Calculated properties

crystal & symmetry & system & method & remark & result & measured \\
\hline
CuFeY & Imma, #74 & - & CHGNet 0.3.0 (machine-learned potential) & - & average volume per atom 16.4 Å^3/atom & - \\
GaVScAs & Pmn2$_{1}$, #31 & pressure: 8 GPa & PBEsol & - & distance from As to its farthest first-shell neighbor 3.164 Å; relative volume change -5.600 % & - \\
orthorhombic K$_{3}$SbS$_{4}$ & - & +2% (001) biaxial strain & PBE & - & distance from S to its farthest first-shell neighbor 2.377 Å; ε$_{⊥}$ (normal to the (001) plane) -0.810 % & - \\
CuAu-ordered Ga$_{2}$PAs & - & - & GFN1-xTB (tight binding) & - & average volume per atom 23.2 Å^3/atom & - \\
tetragonal BaTiO3 & P4mm & +1% biaxial strain in the (001) plane & PBEsol & - & E$_{strained}$ − E$_{unstrained}$ 2.215 meV atom⁻¹; direction-averaged in-plane stress σ$_{ip}$ (positive for tension) 2.979 GPa & - \\
L12 Ni$_{3}$Au & - & - & PBEsol & - & net magnetic moment μ 0.41 Bohr magnetons per atom & Ni0.75Au0.25 (alloy, Fm-3m): saturation moment per atom 0.32 μB (quenched solid solution, from saturation magnetisation extrapolated to 0 K) \\
Pt2ZnAg & P4/mmm & -3% biaxial strain in the (001) plane & PBE & without LO-TO splitting & highest Γ-point phonon frequency 212 cm⁻¹ & - \\
GeSiC$_{2}$ & P$\bar{6}$m2, #187 & - & rev-vdW-DF2 & - & lattice parameter a 3.168 Å; c-axis length 6.932 Å; density 3.438 g/cc; nearest-neighbor distance averaged over all atoms 1.829 Å & - \\
β-cristobalite SiO$_{2}$ & Fd$\bar{3}$m, #227 & - & PBE+D3(BJ) & - & average volume per atom 17.6 Å^3/atom & volume 15.04 Å³/atom (diffraction) \\
PbSi$_{5}$C$_{2}$Ge$_{4}$ & Pm, #6 & - & PW91 & doubtful: it includes the strain energy of another functional's geometry & E$_{f}$ 0.30 eV atom⁻¹ & - \\
Ag3Cu3In2 & Pmm2 & -2% uniaxial strain along [100] & TPSS & - & calculated bandgap energy 0.00 eV & - \\
Y2Ge2Te5 & P3m1 & P3m1 order with 36% unlike pairs & r2SCAN+rVV10 & - & electronic DOS in a window of about ±0.4 eV centered on the Fermi energy 0.195 states/eV per atom & - \\
Mn2HfTiO6 & R3 & - & LDA & - & electron effective mass 2.15 m0 & - \\
In4Al2N4AsP & Cm & +1% uniaxial strain along [010] & r²SCAN & - & distance from As to its farthest first-shell neighbor 2.573 Å; average transverse strain -0.295 % & - \\
cubic perovskite TaKO$_{3}$ & - & - & PBEsol & - & highest zone-center phonon frequency of the computed cell 917.0 cm⁻¹ & - \\
L10 ZnPd & P4/mmm, #123 & -0.8% uniaxial strain parallel to [001] & rVV10 & - & average volume per atom 14.8 Å^3/atom & unstrained ZnPd (P4/mmm): volume 14.06 Å³/atom (diffraction) \\
CdCsClI$_{2}$ & Pmmm, #47 & +1% (010) biaxial strain & PBE & - & electron effective mass 0.27 m0 & - \\
In$_{2}$TeSe & R3m, #160 & -3% (0001) biaxial strain & PBE+D3(BJ) & without LO-TO splitting & highest Γ-point phonon frequency 219 cm⁻¹ & - \\
PF$_{5}$ & P6$_{3}$/mmc, #194 & [1$\bar{1}$00], [0001] shear strain component = +4.5% & GLLB-SC & - & electron effective mass 0.82 m0 & - \\
NiPt & R-3m & +2.4% uniaxial strain along [0001] & MACE-MPA-0 (machine-learned potential) & - & average volume per atom 13.8 Å^3/atom & - \\
WVCN & R3m, #160 & -2% uniaxial strain parallel to [0001] & r²SCAN & - & electronic DOS in a window of about ±0.2 eV centered on the Fermi energy 0.440 states/eV per atom; mean magnitude of the group velocity on the Fermi surface 4.497 10⁵ m/s; E$_{strained}$ − E$_{unstrained}$ 4.752 meV atom⁻¹; uniaxial stress (+ tensile, − compressive) -7.618 GPa & - \\
Si3C2Ge & Imm2 & -2% biaxial strain in the (001) plane & MS2 & - & electronic DOS in a window of about ±0.2 eV centered on the Fermi energy 0.116 states/eV per atom & - \\
Mo$_{2}$NbRuO$_{10}$ & P4mm, #99 & - & PET-OMat-S (machine-learned potential) & - & elastic stiffness coefficient c$_{44}$ 43.59 GPa; Hill-averaged Poisson ratio 0.296; longitudinal sound velocity v$_{l}$ (polycrystalline) 6.216 km/s; polycrystalline transverse sound velocity 3.348 km/s; elastic Debye temperature θ$_{D}$ 462.1 K & - \\
TiSiC$_{2}$ & P6$_{3}$mc, #186 & - & PBEsol & doubtful & static relative permittivity 19.5 & - \\